* rock-salt InN (Fm-3m, no. 225), +1.6% uniaxial strain along [001]: DFT (PBE) (remark: doubtful) density of states within about 0.2 eV of the Fermi level 0.019 states/eV per atom
* W2MoS6 (P3m1), +3% biaxial strain in the (0001) plane, other dimensions held: r²SCAN+D3(BJ) mean distance to the nearest neighbour 2.427 Å, shortest distance from S to its first shell of neighbours 2.425 Å, longest distance from S to its first shell of neighbours 2.428 Å
* Eu3MnFeC6 (P6_3/m, no. 176): PBE+U net magnetic moment 1.6 μB per atom
* CaFeO2 (P4/mmm): CHGNet 0.3.0 (machine-learned potential) volume 13 Å³ per atom [expt.: volume = 12.69 Å³/atom (diffraction)]
* Ta2H (C2/m, no. 12), on the lattice of V2H: DFT (PBE) density of states within about 0.2 eV of the Fermi level 0.391 states/eV per atom, mean Fermi velocity 6.786 10⁵ m/s
* LiMgSb (P4/nmm, no. 129): optB88-vdW lowest optical phonon at the zone centre (negative if imaginary) 74.50 cm⁻¹
* CaCoB3O7 (Cmme): r2SCAN meta-GGA largest spin moment on one atom 0.000 μB
* Ag2Te (Cmce): MACE-MPA-0 (machine-learned potential) volume 25 Å³ per atom [expt.: Ag2Te (P21/c): volume = 22.56 Å³/atom (297 K, diffraction)]